Q: What does DFT (r2SCAN) give for Ag2Cu3Al3 in C2/m (under an applied pressure of 4 GPa)?
A: The lattice constant a is 9.288 angstrom, the b-axis length is 4.457 angstrom, the c-axis lattice parameter is 5.638 angstrom, the ρ is 7.321 g/cc, the avg. NN distance rNN is 2.526 angstrom and the minimum first-shell distance around Cu is 2.481 angstrom.

Q: What does GW (G₀W₀@PBE) give for AlBN2 in P-4m2 ((100) biaxial strain, ε = -1%)?
A: The calculated Eg (direct) is 4.381 eV.

Task: estimate the DFT-PBE result for Mg6CoNi2 in P2.
Answer: magnetic moment per atom 0.11 μB per atom

Task: estimate the DFT-PBE result for AgBi2 in R-3m.
Answer: cell volume per atom 27.5 A^3/atom

Q: What does DFT (r2SCAN) give for In4GaAlP6 in Cm (+1.5% uniaxial deformation along [100])?
A: The calculated Eg (direct) is 1.450 eV.

Task: estimate the rev-vdW-DF2 result for InGaS3 in C2/m ((001) biaxial strain, ε = +1%).
Answer: electron effective mass m* 0.11 mₑ

Task: estimate the PBE+D3(BJ) result for VOF3 (vanadium oxytrifluoride) in P21/c ((010) biaxial strain, ε = -0.75%).
Answer: strain energy Es 0.500 meV/atom and mean biaxial stress (tension positive) -0.317 GPa

Task: estimate the RPBE+D3+SOC result for SrCuP in P63/mmc (remark: doubtful).
Answer: mean density of states in a window of roughly ±0.2 eV centred on EF 0.077 states/eV per atom

Q: What does RPBE give for rock-salt scandium nitride (remark: doubtful: so small a gap may close between the k-points)?
A: The calculated band gap is 0.05 eV.
In the lab, it shows a band gap of 0.9 eV.

Q: What does vdW-DF-cx give for Sc2AlN3 in I-4m2 (remark: without LO-TO splitting)?
A: The highest Γ-point phonon frequency is 699 1/cm.

Q: What does r2SCAN+rVV10 give for Ga2B2N3As in Pmm2?
A: The cell volume per atom is 14.2 A^3/atom.

Q: What does DFT-PBEsol give for rutile niobium dioxide (under an applied pressure of 6 GPa)?
A: The cell volume per atom is 11.4 A^3/atom.
As measured, NbO2 (I41/a) at ambient pressure has a volume of 11.68 Å³/atom (diffraction).

Q: What does DFT (r2SCAN) give for Ag3Cu2NiSn2 in Amm2 ((010) biaxial strain, ε = -0.75%)?
A: The calculated band gap is 0.00 eV.

Task: estimate the DFT-PBE result for HfSiO4 (hafnium silicate) in Cmmm (biaxially strained by +2.4% in the (100) plane, cell otherwise fixed).
Answer: softest optical mode frequency at q = 0 (negative if unstable) 37.48 1/cm, average ε∞ 4.359 and n∞ (orientational average) 2.088
Measurements on unstrained HfSiO4 (phase not stated) find an electronic permittivity of 3.8.

Task: estimate the HSEsol result for Mg6SeTe5 in P3m1 (under +3.6% shear between [1-100] and [0001]).
Answer: calculated Eg (direct) 2.695 eV

Task: estimate the AM05 result for BaSrZr2O6 in P4/mmm.
Answer: calculated Eg (direct) 3.469 eV

Q: What does DFT-PBEsol give for PtNiGeSi in Pm?
A: The mean density of states in a window of roughly ±0.2 eV centred on EF is 0.269 states/eV per atom.

Q: What does DFT-PBE give for BaPbSr2Hf4O12 in I4/mmm (under an applied pressure of 15 GPa)?
A: The cell volume per atom is 13.4 A^3/atom.

Q: What does Tersoff (force field) give for Ge9Si in I-4m2?
A: The cell volume per atom is 22.3 A^3/atom.

Task: estimate the DFT-PBE result for CaInAs in P63/mmc.
Answer: calculated band gap 0.00 eV

Q: What does SevenNet-0 (machine-learned potential) give for CoAg2Cu in Pmm2 (under an applied pressure of 12 GPa)?
A: The cell volume per atom is 13.8 A^3/atom.

Task: estimate the DFT-PBEsol result for SnBi2Te4 in I-4m2 (on the lattice of GeBi2Te4).
Answer: avg. NN distance rNN 3.024 angstrom and mean Sn-site bond distance (CN = 6) 3.037 angstrom

Q: What does MACE-MPA-0 (machine-learned potential) give for TaTiIr2 in P4/mmm (remark: without LO-TO splitting)?
A: The highest Γ-point phonon frequency is 255 1/cm.

Task: estimate the PBE+U result for TlVW2O8 in Imma.
Answer: highest spin moment of any atom 1.860 μB